First-principles data

When Ga₂AlPAs₂ (Cm, #8) ((001) biaxial strain, ε = -2%) is calculated with PBEsol, the calculated smallest direct gap is 1.350 eV. When Ta₃VO₁₀ (Pm, #6) (P = 15 GPa) is calculated with PBEsol, the volume is 12.5 Å³ per atom. We ran PET-OMAD-S+D3(BJ) (machine-learned potential) on normal spinel Mg₂SnO₄ (Fd3̄m, #227) (P = 2.5 GPa) and found that its volume is 10.9 Å³ per atom. We ran PBE on CoSO4 (Cmcm) (-1.2% biaxial strain in the (100) plane) and found that its net magnetic moment is 0.50 μB per atom. We ran vdW-DF2 on HfPtSe₄ (P2/m, #10) and found that its shear modulus (Hill average) is 15.86 GPa and its Young's modulus (Hill average) is 41.22 GPa. When InB₂AsSb₂ (I4̄m2, #119) is calculated with PET-MAD-S 1.6 (machine-learned potential), the volume is 22.0 Å³ per atom. When Sb₂V₂P₃Cl₃ (Pmm2, #25) (P = 2 GPa) is calculated with r2SCAN, the net magnetic moment is 0.44 μB per atom. We ran PBE on LaBeSbO (P4/nmm, #129) and found that its lowest optical phonon at the zone centre (negative if imaginary) is 32.38 cm⁻¹. We ran GW (G₀W₀@PBE) on TiSiO₄ (Cmmm, #65) (uniaxially strained by +2% along [001]) and found that its calculated band gap is 2.68 eV. When ordered Zr₀.₅Hf₀.₅N (P4/mmm, #123) is calculated with PET-OMat-S (machine-learned potential), the formation energy is -1.81 eV per atom. We ran PBEsol on ordered Sn₀.₅Ge₀.₂₅Si₀.₂₅ (P4̄m2, #115) ((001) biaxial strain, ε = -0.5%) and found that its volume is 27.6 Å³ per atom. When BaAl₂HfO₆ (Imm2, #44) is calculated with HSE06@PBE, the calculated band gap is 5.71 eV. When AuCu5Sn4Bi2 (Cm) (-0.75% biaxial strain in the (001) plane) is calculated with PET-OMAD-S (machine-learned potential), the energy relative to the unstrained cell is 0.929 meV/atom and the mean in-plane stress, positive in tension is -1.006 GPa. When Zn4ZrP2As2 (P4/mmm) (+1% biaxial strain in the (001) plane) is calculated with PBEsol, the volume is 19.5 Å³ per atom. When Co2PdNiGe4 (Pm) (+1.5% biaxial strain in the (001) plane, other dimensions held) is calculated with PBE, the density of states within about 0.2 eV of the Fermi level is 0.460 states/eV per atom, the energy relative to the unstrained cell is 6.261 meV/atom and the mean in-plane stress, positive in tension is 4.559 GPa. When a sheet of SnPtSe₄ (biaxial strain ε∥ = -3%) is calculated with PBE, the mean distance to the nearest neighbour is 2.550 Å, the height between the outermost atoms is 3.117 Å, the shortest distance from Se to its first shell of neighbours is 2.521 Å and the longest distance from Se to its first shell of neighbours is 2.701 Å. We ran LDA on Pb2HfSnO6 (C2/m) and found that its lowest optical phonon at the zone centre (negative if imaginary) is -32.41 cm⁻¹. We ran PBE on MgPd₃ (Cmmm, #65) and found that its lattice constant a is 5.740 Å, its lattice constant b is 7.379 Å, its lattice constant c is 2.948 Å, its density is 9.139 g/cm³, its mean distance to the nearest neighbour is 2.763 Å and its shortest distance from Mg to its first shell of neighbours is 2.763 Å. When Ga2AlAs2Sb (I-4m2) (-0.5% biaxial strain in the (001) plane) is calculated with PBE (remark: without LO-TO splitting), the highest zone-center phonon frequency is 348 cm⁻¹. We ran SevenNet-l3i5 (machine-learned potential) on CrTiCN (R3m) and found that its volume is 9.4 Å³ per atom. When LuAu₃Al₇ (R3̄c, #167) (uniaxially strained by -0.5% along [112̄0]) is calculated with r2SCAN, the volume is 17.6 Å³ per atom. Experimentally, unstrained LuAu3Al7 (R-3c) has a volume of 17.52 Å³/atom (diffraction). When Mo3Co3Ge2Si (P-6) is calculated with r2SCAN, the density of states within about 0.2 eV of the Fermi level is 1.111 states/eV per atom. When Ta2W3 (Fmmm) (+2% uniaxial strain along [100]) is calculated with PET-OMat-S (machine-learned potential), the volume is 17.0 Å³ per atom. We ran LDA on ordered In₀.₅Ga₀.₅Sb (P3m1, #156) and found that its bulk modulus is 50 GPa.